First-principles data

At the r2SCAN+rVV10 level, Hg4BeSe4Te [Imm2] shows an energy of formation of -0.27 eV/atom.
At the DFT-PBEsol level, Ta3ZrW2 [P4/mmm] shows a density of states within about 0.2 eV of the Fermi level of 0.966 states/eV per atom, a shear modulus (Hill average) of 64.41 GPa, a Young's modulus (Hill average) of 174.3 GPa, an elastic constant C11 of 319.5 GPa, an elastic constant C12 of 148.3 GPa and an elastic constant C13 of 144.0 GPa.
At the SCAN level, Sr2Ir2AlSi [P4mm] shows an energy of formation of -0.75 eV/atom.
According to rVV10, B2BrI5 [Pm] (under an applied pressure of 8 GPa) (remark: without LO-TO splitting) has a top optical phonon of 734 cm-1.
According to DFT-r2SCAN, CdV2Te4 [C2/m] (on the lattice of MgV2Te4) has a lowest optical phonon at the zone centre (negative if imaginary) of 54.42 cm⁻¹.
According to r2SCAN+SOC, PdPt2Bi2 [R-3m] (-1% (0001) biaxial strain) has a density of states within about 0.2 eV of the Fermi level of 0.444 states/eV per atom, an energy relative to the unstrained cell of 2.166 meV/atom and a mean in-plane stress, positive in tension of -1.614 GPa.
At the DFT-PBEsol level, PNO [P32] shows an energy of formation of -1.20 eV/atom. In the lab, PNO (alloy, I-42d) shows a formation enthalpy of -371.7 kJ/mol (298 K, high-temperature solution calorimetry in sodium molybdate melt).
At the r2SCAN+D3(BJ) level, HfSnS2Se2 [P-3m1] (-1% (0001) biaxial strain) shows a strain normal to the (0001) plane of 0.589 %.
At the DFT-PBEsol level, CaYNO [P4/mmm] shows an energy of formation of -2.42 eV/atom.
At the rVV10 level, TiF [R-3m] (-1% (0001) biaxial strain) shows a density of states within about 0.2 eV of the Fermi level of 0.350 states/eV per atom, a mean Fermi velocity of 1.679 10⁵ m/s, an energy relative to the unstrained cell of 2.108 meV/atom and a mean in-plane stress, positive in tension of -2.542 GPa.
According to HSE06+D3, HBr phase III [Cmc21] (at 0.5 GPa) has a lattice constant a of 6.318 Å, a lattice constant b of 5.219 Å, a lattice constant c of 5.490 Å, a density of 2.969 g/cm³, a mean distance to the nearest neighbour of 1.441 Å and a shortest distance from H to its first shell of neighbours of 1.441 Å. In the lab, HBr (Cmc21) shows a = 6.12, b = 5.44, c = 5.614 Å (diffraction, on the paper's own axes). In the lab, HBr (cubic, Fm-3m) at ambient pressure shows a density of 2.78 g/cm³ (100 K).
According to DFT-r2SCAN, GaAl3PAs3 [Cm] (on the lattice of GaAl3PSb3) (remark: without LO-TO splitting) has a top optical phonon of 329 cm-1.
At the PBEsol+D3(BJ)-ATM level, RbKAg2Se2 [P4mm] (remark: doubtful) shows a hole mass (harmonic mean over directions) of 0.679 m_e.
At the DFT-r2SCAN level, Ba2ZnF6 [P-3m1] shows a lowest optical phonon at the zone centre (negative if imaginary) of -30.78 cm⁻¹, a mean electronic relative permittivity of 2.574, a long-wavelength refractive index (mean over directions) of 1.604 and a birefringence (extraordinary less ordinary index) of -0.002.
At the optB88-vdW level, Sr4BiMoH4 [Cmmm] (remark: doubtful: it includes the strain energy of another functional's geometry) shows an energy of formation of -0.25 eV/atom.
According to DFT-r2SCAN, CuInGe2O6 [R3] has a volume of 10.1 Å³/atom.
At the r2SCAN+rVV10 level, Ge3Bi2SeTe5 [R3m] shows a volume of 29.6 Å³/atom.
At the PBEsol+DMFT level, Zr3Ti2NbN6 [P3m1] shows a largest lasting moment of a d shell in the paramagnet of 0.081 μB, a largest instantaneous moment of a d shell of 1.604 μB and a mass enhancement of the quasiparticles of 1.098.
At the WC level, CsLiCdTe2 [I-4m2] shows a hole mass (harmonic mean over directions) of 0.373 m_e.
At the DFT-r2SCAN level, Be4Se3O [P-43m] shows a lattice constant a of 4.834 Å, a density of 4.248 g/cm³ and a mean distance to the nearest neighbour of 1.946 Å.
According to DFT-PBEsol, BaCaSnSb2 [Cmc21] (remark: without LO-TO splitting) has a top optical phonon of 207 cm-1.
At the DFT-HSE06 level, AgPbF6 [P-1] shows a volume of 18.9 Å³/atom.
At the rVV10 level, InSb [P4/nmm] (using the InBi cell parameters) (remark: doubtful) shows a density of states within about 0.2 eV of the Fermi level of 0.382 states/eV per atom and a mean Fermi velocity of 5.046 10⁵ m/s.
According to DFT-r2SCAN, AgNiTe2 [R-3m] has an energy of formation of -0.09 eV/atom.